Task: estimate the PBE+U result for LiCrGe2O6 in C2/c.
Answer: cell volume per atom 12 Å3/atom
As measured, LiCrGe2O6 (P21/c) has a volume of 10.79 Å³/atom (295 K, diffraction).

Q: What does HSE06@PBE give for wurtzite ZnS in P63mc?
A: The calculated VBM–CBM gap is 3.2 eV.
Measurements on it find a band gap of 3.91 eV (2H, 2 K, gap at Gamma).

Task: estimate the r²SCAN result for rhombohedral Co3Cu in R-3m.
Answer: electronic density of states near the Fermi level (within about 0.2 eV) 0.713 states/eV per atom, avg. Fermi velocity vF 3.997 10⁵ m/s, spin polarisation near the Fermi level -63.72 % and max. atomic spin moment ms 1.884 μ_B

Q: What does PBEsol give for AgScBi2O7 in I-4m2 (at 2.5 GPa)?
A: The cell volume per atom is 15 Å3/atom.

Q: What does LDA give for rhombohedral Ni3Co2Si10 in R-3m (+1.5% [0001] uniaxial strain)?
A: The electronic density of states near the Fermi level (within about 0.4 eV) is 0.195 states/eV per atom.

Task: estimate the PBE result for NaCuF2 in P4/mmm.
Answer: avg. Fermi velocity vF 1.807 10⁵ m/s, Hill-averaged shear modulus GH 12.15 GPa, E_Hill 34.23 GPa, elastic tensor component C11 72.48 GPa, elastic tensor component C12 55.10 GPa and elastic tensor component C13 53.02 GPa

Task: estimate the PBEsol result for trigonal In2NSb in P3m1.
Answer: cell volume per atom 22 Å3/atom

Task: estimate the PBEsol result for GeSiO4 in P-421m (+1.2% biaxial strain in the (100) plane).
Answer: electron band mass 0.32 m0

Q: What does PBE give for orthorhombic BiAgK2 in Cmcm (+1.5% [100] uniaxial strain)?
A: The calculated VBM–CBM gap is 0.7 eV.

Task: estimate the PBEsol result for tetragonal GaSc5N6 in P4/mmm ((001) plane strained biaxially by +2%).
Answer: strain energy 10.70 meV atom⁻¹ and mean in-plane stress (negative in compression) 7.615 GPa

Task: estimate the PBE result for rhombohedral Ni8NbZr2Er in R3m.
Answer: cell volume per atom 14 Å3/atom

Task: estimate the PBE result for Cs6OBr4 in R-3c (on the lattice of Cs6OCl4).
Answer: average nearest-neighbor distance 3.135 Å and average Br-site bond length (first coordination sphere) 3.667 Å

Task: estimate the PET-OMAD-S (machine-learned potential) result for rhombohedral SrBaNI in R3m (remark: without LO-TO splitting).
Answer: top zone-centre optical mode 325 cm-1

Task: estimate the MACE-MPA-0 (machine-learned potential) result for orthorhombic Ga3AsSb2 in Imm2 (shear strain of +3.6% between the [010] and [001] directions).
Answer: strain energy 4.218 meV atom⁻¹ and stress in shear 1.353 GPa

Q: What does Stillinger-Weber (force field) give for wurtzite cadmium telluride in P63mc ((0001) plane strained biaxially by +3%)?
A: The minimum optical phonon frequency ω_min at the Γ point (imaginary modes negative) is 47.24 cm-1.

Task: estimate the PBEsol result for HfGe2SiO8 in Cmmm.
Answer: calculated direct band gap 2.264 eV

Q: What does SevenNet-0 (machine-learned potential) give for rhombohedral AlGaO3 in R32 (ordered R32 structure with 75% unlike-atom pairs)?
A: The cell volume per atom is 9 Å3/atom.

Task: estimate the vdW-DF2 result for SnWO5 in Pmn21.
Answer: directional harmonic mean hole mass ⟨1/mh*⟩⁻¹ 2.654 m0

Task: estimate the LDA result for tetragonal SnMgO2 in P4mm (remark: doubtful: it includes the strain energy of another functional's geometry).
Answer: ΔHf -2.0 eV/atom

Task: estimate the LDA result for rhombohedral Ag4STe in R-3m.
Answer: cell volume per atom 21 Å3/atom

Task: estimate the r²SCAN result for LaYIn2O6 in P3m1 (at 6 GPa).
Answer: directional harmonic mean hole mass ⟨1/mh*⟩⁻¹ 4.177 m0

Q: What does PET-OMat-S (machine-learned potential) give for hcp Ag in P63/mmc (+1.5% biaxial strain in the (0001) plane)?
A: The minimum optical phonon frequency ω_min at the Γ point (imaginary modes negative) is 72.78 cm-1.

Task: estimate the r2SCAN0 result for rhombohedral AgPO3 (silver metaphosphate) in R3m.
Answer: calculated VBM–CBM gap 4.0 eV

Q: What does PBE+D3(BJ) give for cristobalite-type BPO4 in I-4 (+1% uniaxial strain along [100]) (remark: doubtful)?
A: The directional harmonic mean hole mass ⟨1/mh*⟩⁻¹ is 2.277 m0.